Lattice constant c, by material and method

CeAu4Zn2 (I4/mmm). Experiment gives 5.312 Å (single crystal, single-crystal X-ray diffraction). Calculations give 5.277 Å with DFT-PBEsol.

corundum-type Ti2O3 (R-3c). In the lab it is 13.58 Å (D5_1 type (corundum)). Calculations give 13.53 Å with PBE0, 13.71 Å with SCAN, 13.88 Å with DFT-PBEsol, 14.02 Å with DFT-PBE, 13.79 Å with LAK, 13.88 Å with PBE+D3, 13.62 Å with r2SCAN0 and 13.77 Å with DFT-r2SCAN.

CsCrF4 (P-62m). In the lab it is 3.857 Å (293 K, diffraction) and 3.847 Å (powder, 298 K, X-ray Rietveld). Calculations give 3.966 Å with PBE+U and 3.867 Å with DFT-PBEsol.

MAX-phase Hf2SnN. In the lab it is 14.3 Å (MAX phase). Calculations give 14.51 Å with DFT-r2SCAN.

lead-tin yellow type I (Pb2SnO4) (P42/mbc). Experiment gives 6.3 Å (powder), 6.313 Å (tetragonal), 6.297 Å (tetragonal description, ambient phase, single crystal, single-crystal X-ray diffraction) and 6.31 Å (PbPb2O4 type). Calculations give 6.481 Å with DFT-PBE.

tetragonal Rb2KScF6. Measurements give 9.016 Å (240 K, diffraction). Calculations give 9.163 Å with DFT-r2SCAN.

BiCuOSe (P4/nmm). Experiment gives 8.913 Å (ZrCuSiAs-type tetragonal, powder, XRD refinement), 8.913 Å (298 K) and 8.918 Å (ZrCuSiAs-type tetragonal, ceramic, 300 K, XRD Rietveld refinement). Calculations give 8.888 Å with HSEsol, 9.028 Å with DFT-r2SCAN, 8.888 Å with DFT-PBEsol, 9.101 Å with DFT-PBE, 8.909 Å with vdW-DF-cx, 8.816 Å with DFT (LDA), 9.006 Å with PBE0 and 9.014 Å with DFT-HSE06.

Y3CoGaS7 (P63). Measurements give 6.083 Å (powder XRD). Calculations give 6.066 Å with DFT-PBEsol.